DFT results

HISS gives a Te dopant on a S site (Te$_{\mathrm{S}}$) in corundum-type In$_2$S$_3$ (1 in every 24 substituted) a theoretical widest gap in the density of states around E$_F$ of 1.644 eV and a theoretical gap between the highest occupied and lowest unoccupied levels of 1.644 eV. Measurements on undoped In2S3 (β, I41/amd) find a band gap of 2.1 eV (indirect).

DFT-HSE06 predicts that a Cl dopant on an O site (Cl$_{\mathrm{O}}$) (site 1 of 2) in monoclinic NaCoNi$_2$O$_6$ (C2/m) (1 in every 30 substituted) has a theoretical widest gap in the density of states around E$_F$ of 2.219 eV, a theoretical gap between the highest occupied and lowest unoccupied levels of 2.219 eV, a M$_{tot}$ per cell of 1 μ_B and a largest atomic spin magnetic moment of 0.844 μ_B.

DFT-HSE06 gives a Cu dopant on a Mo site (Cu$_{\mathrm{Mo}}$) in tetragonal SrMoO$_4$ (1 in every 4 substituted) (remark: doubtful) a theoretical widest gap in the density of states around E$_F$ of 2.253 eV.

r²SCAN+rVV10 predicts that a neutral vacant O site (Va$_{\mathrm{O}}$) (site 2 of 4) in monoclinic CaMnGe$_2$O$_7$ (C2) (supercell of 33 atoms) has a theoretical widest gap in the density of states around E$_F$ of 0.461 eV and a theoretical gap between the highest occupied and lowest unoccupied levels of 0.461 eV.

r²SCAN+rVV10 predicts that a neutral vacant Mg site (Va$_{\mathrm{Mg}}$) in trigonal CaMgGe (P31m) (supercell of 27 atoms) has a theoretical widest gap in the density of states around E$_F$ of 0.346 eV and a theoretical gap between the highest occupied and lowest unoccupied levels of 0.000 eV.

DFT-HSE06 gives rhombohedral MgNi$_4$O$_8$ (R-3m) a theoretical widest gap in the density of states around E$_F$ of 1.655 eV, a theoretical gap between the highest occupied and lowest unoccupied levels of 1.655 eV and a largest atomic spin magnetic moment of 1.708 μ_B.

DD-PBE0 predicts that orthorhombic KMgAgSe$_2$ (Cmme) has a theoretical widest gap in the density of states around E$_F$ of 3.085 eV and a theoretical gap between the highest occupied and lowest unoccupied levels of 3.085 eV.

DFT-r2SCAN predicts that monoclinic Pt$_6$Pd$_6$S$_{23}$Cl (Cm) has a theoretical widest gap in the density of states around E$_F$ of 0.453 eV and a theoretical gap between the highest occupied and lowest unoccupied levels of 0.134 eV.

rVV10 gives monoclinic HgO (C2/c) (remark: doubtful: it relaxed to a cell whose proportions differ from the given one's by over 8%) a theoretical widest gap in the density of states around E$_F$ of 1.034 eV and a theoretical gap between the highest occupied and lowest unoccupied levels of 1.034 eV. Measurements on HgO (Pnma) find a band gap of 2.2 eV (at an unstated temperature).

DFT (LDA) predicts that orthorhombic CdZn$_5$O$_6$ (C222) has a theoretical widest gap in the density of states around E$_F$ of 0.306 eV and a theoretical gap between the highest occupied and lowest unoccupied levels of 0.306 eV.

DFT-HSE06 predicts that neutral Se on the Hg site (Se$_{\mathrm{Hg}}$) in tetragonal Hg$_2$Zn$_3$S$_4$Se (I-4m2) (supercell of 30 atoms) has a theoretical widest gap in the density of states around E$_F$ of 1.706 eV and a theoretical gap between the highest occupied and lowest unoccupied levels of 1.706 eV.

DFT-HSE06 predicts that orthorhombic SrPtH$_4$ (Immm) has a theoretical widest gap in the density of states around E$_F$ of 2.458 eV and a theoretical gap between the highest occupied and lowest unoccupied levels of 2.458 eV.

r²SCAN+rVV10 gives N substituting for P in KGaPH (P3m1) (1 in 9) a theoretical widest gap in the density of states around E$_F$ of 1.740 eV and a theoretical gap between the highest occupied and lowest unoccupied levels of 1.740 eV.

MS0 predicts that monoclinic Sc$_3$Al$_3$N$_2$O$_6$ (C2/m) has a theoretical widest gap in the density of states around E$_F$ of 3.515 eV and a theoretical gap between the highest occupied and lowest unoccupied levels of 3.515 eV.

HSE06+D3(BJ) gives orthorhombic SiSe$_2$ (Ibam) a theoretical widest gap in the density of states around E$_F$ of 2.696 eV and a theoretical gap between the highest occupied and lowest unoccupied levels of 2.696 eV. Experiment gives SiSe2 (phase not stated) a band gap of 2.4 eV.

DD-RSH-CAM gives Br substituting for Cl in CsClF6 (R-3m) (1 in 4) a theoretical widest gap in the density of states around E$_F$ of 6.879 eV and a theoretical gap between the highest occupied and lowest unoccupied levels of 6.879 eV.

DFT-HSE06 gives a S dopant on an O site (S$_{\mathrm{O}}$) (6-fold site) in orthorhombic Fr$_3$MnO$_4$ (Imm2) (1 in every 16 substituted) a theoretical widest gap in the density of states around E$_F$ of 2.815 eV, a theoretical gap between the highest occupied and lowest unoccupied levels of 2.815 eV, a M$_{tot}$ per cell of 8 μ_B and a largest atomic spin magnetic moment of 1.666 μ_B.

B3LYP gives orthorhombic In$_3$Ga$_2$Sb$_5$ (F222) a theoretical widest gap in the density of states around E$_F$ of 0.347 eV and a theoretical gap between the highest occupied and lowest unoccupied levels of 0.347 eV.

WC gives tetragonal SrTiO$_3$ (I4/mcm) a theoretical widest gap in the density of states around E$_F$ of 1.839 eV and a theoretical gap between the highest occupied and lowest unoccupied levels of 1.839 eV. In experiments on SrTiO3 (I4/mcm), the band gap is 3.2 eV (single crystal, 4.2 K, spectroscopic ellipsometry).

DFT-HSE06 gives a Mg dopant on an Ag site (Mg$_{\mathrm{Ag}}$) in monoclinic Ag$_2$GeSTe$_2$ (Cm) (1 in every 12 substituted) a theoretical widest gap in the density of states around E$_F$ of 0.356 eV and a theoretical gap between the highest occupied and lowest unoccupied levels of 0.000 eV.

rSCAN gives a neutral Sr interstitial in NaSrLaBr6 (P3) (27-atom cell) a theoretical widest gap in the density of states around E$_F$ of 3.674 eV and a theoretical gap between the highest occupied and lowest unoccupied levels of 0.050 eV.

GW (G₀W₀@r²SCAN) predicts that neutral Se on the Cd site (Se$_{\mathrm{Cd}}$) (site 3 of 3) in rhombohedral Cd$_5$S$_4$Se (R-3m) (supercell of 30 atoms) has a theoretical widest gap in the density of states around E$_F$ of 1.078 eV and a theoretical gap between the highest occupied and lowest unoccupied levels of 1.078 eV.

BEEF-vdW gives a Bi dopant on a Ti site (Bi$_{\mathrm{Ti}}$) in rhombohedral SnB$_2$TiO$_6$ (R-3) (1 in every 4 substituted) (remark: doubtful: the cells may differ in a second way, such as a distortion that only some of them made, so their differences needn't come from the stated change) a theoretical widest gap in the density of states around E$_F$ of 1.102 eV and a theoretical gap between the highest occupied and lowest unoccupied levels of 0.438 eV.

mBJ predicts that anticotunnite Li$_2$O has a theoretical widest gap in the density of states around E$_F$ of 7.730 eV and a theoretical gap between the highest occupied and lowest unoccupied levels of 7.730 eV. Measurements on Li2O (Fm-3m) find an optical gap of 6.6 eV (optical absorption).

DFT-r2SCAN predicts that BaSrNCl (R3m) has a theoretical widest gap in the density of states around E$_F$ of 1.821 eV and a theoretical gap between the highest occupied and lowest unoccupied levels of 1.821 eV.

DFT-HSE06 predicts that monoclinic Ga$_2$Al$_2$NP$_3$ (Pm) has a theoretical widest gap in the density of states around E$_F$ of 1.430 eV and a theoretical gap between the highest occupied and lowest unoccupied levels of 1.430 eV.

DFT-HSE06 gives a Si dopant on a Ga site (Si$_{\mathrm{Ga}}$) (5-fold site) in rhombohedral Ga$_2$O$_3$ (R3m) (1 in every 14 substituted) a theoretical widest gap in the density of states around E$_F$ of 3.425 eV and a theoretical gap between the highest occupied and lowest unoccupied levels of 0.000 eV. When undoped Ga2O3 (C2/m) is measured, the band gap is 4.9 eV (bulk).

HSEsol gives a Cl dopant on a S site (Cl$_{\mathrm{S}}$) (3-fold site) in a sheet of ZrS$_3$ (dopant: Cl, 4.17%) (remark: doubtful: a missing or small moment may come from starting with too little spin, or none) a theoretical widest gap in the density of states around E$_F$ of 0.785 eV, a theoretical gap between the highest occupied and lowest unoccupied levels of 0.000 eV, a M$_{tot}$ per cell of 0.000 μ_B and a largest atomic spin magnetic moment of 0.000 μ_B.

HSE06+D3(BJ) predicts that HfPt3S2Se6 (Cm) has a theoretical widest gap in the density of states around E$_F$ of 0.649 eV and a theoretical gap between the highest occupied and lowest unoccupied levels of 0.649 eV.

DD-r²SCANH gives rhombohedral Zr$_3$N$_4$ (R-3m) a theoretical widest gap in the density of states around E$_F$ of 1.970 eV and a theoretical gap between the highest occupied and lowest unoccupied levels of 1.970 eV. As measured, Zr3N4 (cubic (c-Zr3N4), I-43d) has a band gap of 1.6 eV.

DFT-r2SCAN predicts that C substituting for N in Y4AlSiNO8 (P21/c) (1 in 4) (remark: doubtful) has a theoretical widest gap in the density of states around E$_F$ of 2.047 eV. In the lab, undoped Y4AlSiNO8 (P21/c) shows a band gap of 4.56 eV (powder, 295 K, diffuse reflectance).

DFT-HSE06 gives a Ge dopant on an Al site (Ge$_{\mathrm{Al}}$) in tetragonal CdAl$_2$Te$_4$ (P-42m) (1 in every 8 substituted) (remark: doubtful) a theoretical widest gap in the density of states around E$_F$ of 0.759 eV and a M$_{tot}$ per cell of 1 μ_B.